compound & symmetry & system & experiment & method & calculated band gap [eV] \\
\hline
diamond-cubic Ge & - & based on the r2SCAN crystal structure & - & G0W0@HSE06 & 0.95 \\
Hg$_3$Se$_2$Br$_2$ & No. 12 & geometry optimized at the r²SCAN+rVV10 level & band gap = 2.22 eV (direct) & G0W0@HSE06 & 2.93 \\
rock salt CaO & No. 225 & based on the r2SCAN crystal structure & band gap = 6.9 eV (direct, optical) & DD-r²SCANH & 6.73 \\
K2SO4 & Pnma & - & - & HSE06 & 7.14 \\
NaInSe$_2$ & No. 166 & based on the r2SCAN crystal structure & - & DD-RSH-CAM with spin-orbit coupling & 2.23 \\
trigonal SrGe$_2$ & - & - & - & r²SCAN+D3 & 0.00 \\
rhombohedral Sb$_2$Te$_3$ & No. 166 & geometry optimized at the r²SCAN+rVV10 level & band gap = 0.3 eV (300 K) & QSGW with the vertex & 0.48 \\
MgIn2S4 & Imma & on the r2SCAN structure & - & QSGW & 2.67 \\
tetragonal Na$_3$PS$_4$ & No. 114 & - & band gap = 4.05 eV (powder, UV-vis diffuse reflectance) & r²SCAN0 & 4.41 \\
tetragonal AgGaS$_2$ & - & based on the r2SCAN crystal structure & band gap = 2.75 eV (chalcopyrite) & an optimally tuned hybrid with spin-orbit coupling & 2.62 \\
B1 RbI & - & - & band gap = 6.3 eV (NaCl structure) & HSE06, corrected for spin-orbit coupling & 4.45 \\
ZnAs$_2$ & No. 14 & - & band gap = 0.92 eV & r2SCAN & 0.52 \\
β-CdTeO$_3$ & - & - & CdTeO3 (phase not stated): band gap = 3.9 eV (direct) & r²SCANh & 3.79 \\
Y$_2$Mo$_4$O$_{15}$ & No. 14 & based on the r2SCAN crystal structure & optical gap = 3.5 eV (roughly, from a Tauc plot for an indirect gap, at an unstated temperature, by diffuse reflectance, on a powder) & mTASK & 4.37 \\
wurtzite GaN & No. 186 & based on the r2SCAN crystal structure & band gap = 3.42 eV (direct) & G0W0@r²SCAN & 3.50 \\
c-Hf$_3$N$_4$ & - & - & band gap = 2.05 eV (soft X-ray absorption and emission spectroscopy) & B3LYP & 2.46 \\